DFT results

Formula, Space group, System, Functional, Remark, Result, lab value
NiPd3Ge4, "Pm, monoclinic", -, r2SCAN, -, a-axis lattice constant 5.710 Å; lattice parameter b 3.503 Å; unit-cell edge length c 6.179 Å, -
In3Rh2La3, "C2/m, monoclinic", -, r2SCAN, -, a-axis lattice constant 16.87 Å; lattice parameter b 4.849 Å; unit-cell edge length c 5.181 Å; density ρ 7.680 g cm⁻³; mean nearest-neighbor separation 2.844 Å; angle between the a and c axes of the conventional cell 99.32 degrees, -
ordered Ga0.4Al0.6N, "R3m, rhombohedral", "Ge substitutional on Al (site 1 of 3), site fraction 1/21", r2SCAN, -, a-axis lattice constant 3.131 Å; unit-cell edge length c 38.32 Å; average distance from the impurity site to the 4 nearest atoms 1.888 Å; atomic volume change ΔΩ/Ω_0 0.344 %, -
ordered In0.6Ga0.4P0.2Sb0.8, "R3m, rhombohedral", -, r2SCAN, -, a-axis lattice constant 4.432 Å; unit-cell edge length c 54.53 Å; density ρ 5.382 g cm⁻³; mean nearest-neighbor separation 2.671 Å; minimum atomic pair distance r_min 2.557 Å, -
CdHg3SeTe3, Amm2, "Bi substituting for Hg (next to 1 Se and 3 Te), 1 in 12", r2SCAN, -, a-axis lattice constant 4.583 Å; lattice parameter b 9.256 Å; unit-cell edge length c 13.06 Å; average distance from the impurity site to the 4 nearest atoms 2.999 Å; atomic volume change ΔΩ/Ω_0 2.251 %, -
ordered TiS0.5SeTe0.5, "Pm, monoclinic", -, r²SCAN+D3(BJ), -, a-axis lattice constant 6.288 Å; lattice parameter b 3.522 Å; unit-cell edge length c 6.178 Å; density ρ 5.017 g cm⁻³; mean nearest-neighbor separation 2.516 Å; average distance from Ti to its 6 nearest neighbors 2.569 Å, -
Gd6FeBi2, P-62m, -, PBEsol, doubtful, a-axis lattice constant 8.314 Å; unit-cell edge length c 4.115 Å, "a = 8.351, c = 4.234 Å (230 K, diffraction)"
Ta2GeO6, Cc, -, HSE06, -, a-axis lattice constant 16.91 Å; lattice parameter b 4.856 Å; unit-cell edge length c 5.555 Å, -
BaIr, P63/mmc, "Pd substituting for Ir (site 1 of 2), 1 in 16", r2SCAN, -, a-axis lattice constant 4.407 Å; unit-cell edge length c 18.05 Å; average distance from the impurity site to the 3 nearest atoms 2.681 Å; atomic volume change ΔΩ/Ω_0 0.454 %, -
Ga4Al3N7, Cm, "In substituting for Ga (site 4 of 4), 1 in 8", r2SCAN, -, a-axis lattice constant 13.78 Å; lattice parameter b 3.167 Å; unit-cell edge length c 7.757 Å; average distance from the impurity site to the 4 nearest atoms 2.108 Å; atomic volume change ΔΩ/Ω_0 2.361 %, -
beta-HgS, "F-43m, cubic", "Zr substitutional on Hg, x_Zr = 12.5%", r2SCAN, -, a-axis lattice constant 6.014 Å; average distance from the impurity site to the 4 nearest atoms 2.454 Å; atomic volume change ΔΩ/Ω_0 3.893 %, -
HfZr2NbN4, P2/m, "O substituting for N (next to 2 Hf, 1 Nb and 3 Zr), 1 in 16", r2SCAN, -, a-axis lattice constant 5.539 Å; lattice parameter b 3.207 Å; unit-cell edge length c 5.561 Å; average distance from the impurity site to the 6 nearest atoms 2.359 Å; atomic volume change ΔΩ/Ω_0 0.251 %, -
ZrCuNaS3, "Cmcm, orthorhombic", -, r2SCAN, -, a-axis lattice constant 3.705 Å; lattice parameter b 12.96 Å; unit-cell edge length c 9.787 Å, "a = 3.688, b = 12.838, c = 9.726 Å (single crystal, single-crystal X-ray diffraction, on the paper's own axes)"
Ni3Mo, "P63/mmc, hexagonal", "W substitutional on Mo, site fraction 1/6", r2SCAN, -, a-axis lattice constant 5.031 Å; unit-cell edge length c 4.230 Å; average distance from the impurity site to the 12 nearest atoms 2.538 Å; atomic volume change ΔΩ/Ω_0 0.062 %, -
PdPt2Ge, "Fmmm, orthorhombic", "Si substitutional on Ge, site fraction 1/8", r2SCAN, -, a-axis lattice constant 7.706 Å; lattice parameter b 7.776 Å; unit-cell edge length c 8.025 Å; average distance from the impurity site to the 12 nearest atoms 2.757 Å; atomic volume change ΔΩ/Ω_0 -0.458 %, -
TiS3, "P21/m, monoclinic", -, r²SCAN+rVV10, -, a-axis lattice constant 4.996 Å; lattice parameter b 3.402 Å; unit-cell edge length c 8.818 Å, "a = 4.973, b = 3.405, c = 8.815 Å (powder XRD at room temperature, on the paper's own axes)"
PtHfGe, "P-62m, hexagonal", -, r2SCAN, -, a-axis lattice constant 6.720 Å; unit-cell edge length c 3.878 Å; density ρ 14.66 g cm⁻³; mean nearest-neighbor separation 2.608 Å; average distance from Pt to its 12 nearest neighbors 2.891 Å, -
RuBiAs, P21/c, -, r2SCAN, -, a-axis lattice constant 6.481 Å; lattice parameter b 6.460 Å; unit-cell edge length c 6.551 Å; density ρ 10.04 g cm⁻³; mean nearest-neighbor separation 2.515 Å; angle between the a and c axes of the conventional cell 111.7 degrees, -
Al3AgAu4Ca2, "P-4m2, tetragonal", -, r2SCAN, -, a-axis lattice constant 4.355 Å; unit-cell edge length c 10.87 Å, -
Nb6WZn, I4/mmm, "Ga substituting for Zn, 1 in 4", r2SCAN, -, a-axis lattice constant 4.629 Å; unit-cell edge length c 12.96 Å; average distance from the impurity site to the 8 nearest atoms 2.818 Å; atomic volume change ΔΩ/Ω_0 0.095 %, -
CuFe4Hf5, "P4/mmm, tetragonal", -, r2SCAN, -, a-axis lattice constant 3.117 Å; unit-cell edge length c 15.97 Å; density ρ 12.62 g cm⁻³; mean nearest-neighbor separation 2.714 Å; minimum atomic pair distance r_min 2.704 Å, -
Zr6PtSb2, P31m, "Pb substituting for Sb, 1 in 12", r2SCAN, -, a-axis lattice constant 7.861 Å; unit-cell edge length c 3.710 Å; average distance from the impurity site to the 9 nearest atoms 3.047 Å; atomic volume change ΔΩ/Ω_0 0.233 %, -
marcasite-type RuN2, -, -, r2SCAN, -, a-axis lattice constant 4.066 Å; lattice parameter b 4.887 Å; unit-cell edge length c 2.710 Å, "a = 4.073, b = 4.888, c = 2.707 Å (on the paper's own axes)"
BaMg2AgGa, I4mm, "Rb substituting for Ba, 1 in 5", r2SCAN, -, a-axis lattice constant 4.809 Å; unit-cell edge length c 11.40 Å; average distance from the impurity site to the 16 nearest atoms 3.697 Å; atomic volume change ΔΩ/Ω_0 0.427 %, -